DFT-HSE06 gives Pd2Sc23Ga7O48 [P1] a cell volume per atom of 11 Å^3/atom.
r2SCAN+D4 predicts that Bi2OTeS [P4/nmm] has a cell volume per atom of 25 Å^3/atom.
DFT-r2SCAN gives lithium disilicate (Li2Si2O5) [Ccc2] a cell volume per atom of 11 Å^3/atom. In experiments on Li2Si2O5 (Ccc2), the volume is 11.23 Å³/atom (293 K, diffraction).
DFT-r2SCAN gives BaHfN2 [R-3m] a cell volume per atom of 16 Å^3/atom.
DFT-r2SCAN gives YMnB2 [Pnma] a cell volume per atom of 12 Å^3/atom.
r2SCAN+rVV10 predicts that Co4SbTe7 [P3m1] has a cell volume per atom of 22 Å^3/atom.
DFT-r2SCAN gives zinc silicon arsenide (ZnSiAs2) [P-4m2] a cell volume per atom of 21 Å^3/atom.
DFT-r2SCAN predicts that LiBaScS3 [Cmcm] has a cell volume per atom of 22 Å^3/atom.
DFT-r2SCAN predicts that Ra2PoO4 [I4/mmm] has a cell volume per atom of 20 Å^3/atom.
HSE06+D3 gives K2NaGaAs2 [Ibam] a cell volume per atom of 25 Å^3/atom. In experiments on it, the volume is 27.31 Å³/atom (diffraction).
DFT-r2SCAN gives LiTi3O4 [C2/m] a cell volume per atom of 9 Å^3/atom.
DFT-HSE06 predicts that BaHf3V8O24 [P-1] has a cell volume per atom of 14 Å^3/atom.
DFT-r2SCAN gives Ni2RuWRe2O11F [P-1] a cell volume per atom of 10 Å^3/atom.
DFT-r2SCAN predicts that Pd7Al13 [P3m1] has a cell volume per atom of 16 Å^3/atom.
DFT-r2SCAN gives LiGdMo2O8 [P2/c] a cell volume per atom of 12 Å^3/atom.
OFR2 predicts that WPt [Pmma] has a cell volume per atom of 15 Å^3/atom.
DFT-r2SCAN predicts that Co3ZnN [Pm-3m] has a cell volume per atom of 10 Å^3/atom.
DFT-r2SCAN gives NbMn [Pm-3m] a cell volume per atom of 14 Å^3/atom.
DFT-r2SCAN predicts that Mn3TiN4 [I-42m] has a cell volume per atom of 11 Å^3/atom.
DFT-r2SCAN predicts that Ag3Mg2TaO6 [C2/m] has a cell volume per atom of 13 Å^3/atom.
DFT-r2SCAN predicts that Li2Al2W3TeO16 [Cmm2] has a cell volume per atom of 10 Å^3/atom.
DFT-r2SCAN predicts that Pt2FeGa [P21] has a cell volume per atom of 15 Å^3/atom.
r2SCAN+rVV10 gives HgIn2Te2 [P2_1/m] a cell volume per atom of 30 Å^3/atom.
DFT-r2SCAN gives Lu5Si4 [Pnma] a cell volume per atom of 21 Å^3/atom.